DFT results

[r²SCAN] LaBiF8 (Cccm): mean atomic volume = 18.5 Å3/atom
[PBEsol] K2P4O11 (C2): mean atomic volume = 16.3 Å3/atom
[PBE] CsCaYCl6 (P-31c): mean atomic volume = 37.6 Å3/atom
[r²SCAN] Tc(SeO3)2 (Pa-3): mean atomic volume = 14.8 Å3/atom
[r²SCAN] SrRu2O6 (R32): mean atomic volume = 12.4 Å3/atom
[LAK] trilithium phosphide (Fm-3m): mean atomic volume = 13.1 Å3/atom; vs measured: Li3P (P63/mmc): volume 14.63 Å³/atom (167 K, diffraction)
[r²SCAN] LiCa2Al (Fm-3m): mean atomic volume = 27.6 Å3/atom
[r2SCAN+U+rVV10] WF4 (Fmmm): mean atomic volume = 12.5 Å3/atom
[HSE06] cobalt(IV) fluoride (I4_1md): mean atomic volume = 11.2 Å3/atom
[r²SCAN] BeF2 (Immm): mean atomic volume = 19.6 Å3/atom; vs measured: BeF2 (P6222): volume 12.43 Å³/atom (diffraction)
[r2SCAN+U+rVV10] Co3RhO4(OH)4 (Pmc21), no spin: mean atomic volume = 8.2 Å3/atom
[r²SCAN] V4IrGaC2 (P-6m2): mean atomic volume = 11.5 Å3/atom
[r²SCAN] PaRu2Al (Fm-3m): mean atomic volume = 17.2 Å3/atom
[r²SCAN] LaHo3S6 (P2_1/m): mean atomic volume = 23.7 Å3/atom
[r²SCAN] Li2HSCl (Pnma): mean atomic volume = 17.8 Å3/atom
[r²SCAN] NbGa3 (I4/mmm): mean atomic volume = 15.7 Å3/atom; vs measured: volume 15.69 Å³/atom (diffraction)
[PBE] fluorite silicon dioxide: mean atomic volume = 8.0 Å3/atom; vs measured: SiO2 (P3221): volume 12.57 Å³/atom (diffraction)
[r2SCAN+U+rVV10] MnWI5 (Ama2): mean atomic volume = 39.5 Å3/atom
[PBE] LiY2F7 (P4/mbm): mean atomic volume = 16.6 Å3/atom
[r2SCAN+D4] Pt2COCl4 (P-1): mean atomic volume = 22.3 Å3/atom
[r²SCAN] Hf2Fe2In (P4/mbm): mean atomic volume = 17.5 Å3/atom
[r²SCAN] YNi2Zn (Pmma): mean atomic volume = 15.9 Å3/atom
[r²SCAN] Tm2Ru3Al (P6_3/mmc): mean atomic volume = 17.5 Å3/atom
[r2SCAN+rVV10] Ni3UO6 (Cmc2_1): mean atomic volume = 11.2 Å3/atom